Task: estimate the DFT (LDA) result for AlNaSiO4 (I-4) (I-4 ordering, 33% unlike pairs).
Answer: calculated VBM–CBM gap 3.53 eV

Task: estimate the HSE06+D3(BJ) result for Ta2Sn2Se7Te (Pm).
Answer: calculated VBM–CBM gap 0.00 eV

Q: What does rMS-RPBEl give for IrNi3Ge2Si2 (Amm2)?
A: The calculated VBM–CBM gap is 0.00 eV.

Task: estimate the HSEsol result for RhHf (Pmma).
Answer: calculated VBM–CBM gap 0.00 eV
Measurements on RhHf (phase not stated) find a band gap of 0 eV (a metal, no gap).

Q: What does hybrid DFT (HSE06) give for CuScOS (R-3m)?
A: The calculated VBM–CBM gap is 2.34 eV.

Task: estimate the optB86b-vdW result for MnCa2O3Br (P4/nmm) (remark: not the ground state).
Answer: calculated VBM–CBM gap 0.00 eV

Task: estimate the DFT (PBEsol) result for Ga5InAg (P4/mmm) ((110) in-plane biaxial strain of +2.4%).
Answer: calculated VBM–CBM gap 0.00 eV

Task: estimate the r2SCAN+rVV10 result for AgNCO (Cmcm) (at 2 GPa).
Answer: calculated VBM–CBM gap 1.93 eV
Experiment gives AgNCO (Cmcm) at ambient pressure an optical gap of 4.0 eV (optical).

Q: What does rSCAN give for Cu3W (Fm-3m) ((001) in-plane biaxial strain of -3.6%)?
A: The calculated VBM–CBM gap is 0.00 eV.

Q: What does DFT (LDA) give for SnGe2SeTe2 (Cm) (uniaxial strain ∥ [010]: +0.75%)?
A: The calculated VBM–CBM gap is 0.26 eV.

Q: What does hybrid DFT (HSE06) give for CrRh2 (Cm)?
A: The calculated VBM–CBM gap is 0.00 eV.

Task: estimate the DFT (PBEsol) result for Ni2Pt3Fe (Cmmm).
Answer: calculated VBM–CBM gap 0.00 eV

Task: estimate the PBEsol+D3 result for C18H12N2Te2 (C2).
Answer: calculated VBM–CBM gap 2.29 eV

Q: What does hybrid DFT (HSE06) give for Fe3B (Pnma) (-1% biaxial strain in the (010) plane)?
A: The calculated VBM–CBM gap is 0.00 eV.

Q: What does rev-vdW-DF2 give for ZnTi2Br4 (C2/m) (fixed Ti2HgBr4 cell)?
A: The calculated VBM–CBM gap is 0.16 eV.

Task: estimate the DFT (PBEsol) result for ScLiTe2 (Pmma).
Answer: calculated VBM–CBM gap 0.00 eV

Task: estimate the DFT (r2SCAN) result for Zn2Hg2S3Te (R3m) (fixed Cd2Zn2S3Te cell).
Answer: calculated VBM–CBM gap 0.00 eV

Q: What does hybrid DFT (HSE06) give for GaAu2LaO4 (C2/m)?
A: The calculated VBM–CBM gap is 2.07 eV.

Q: What does DFT (PBEsol) give for FeTa4Hf (C2/m)?
A: The calculated VBM–CBM gap is 0.00 eV.

Task: estimate the TASK result for ZnAg2Ba2O2Se2 (I4/mmm).
Answer: calculated VBM–CBM gap 1.56 eV

Q: What does DFT (PBEsol) give for CeCs2I6 (P-3m1)?
A: The calculated VBM–CBM gap is 0.78 eV.

Task: estimate the hybrid DFT (HSE06) result for Sr2ZrPtO6 (I4/m).
Answer: calculated VBM–CBM gap 3.36 eV

Task: estimate the DFT (PBEsol) result for yttrium sulfide (P2_1/m).
Answer: calculated VBM–CBM gap 1.45 eV
In experiments on Y2S3 (monoclinic, P21/m), the band gap is 2.58 eV.

Task: estimate the AM05 result for MgCdY6Sn4 (P4/mmm).
Answer: calculated VBM–CBM gap 0.00 eV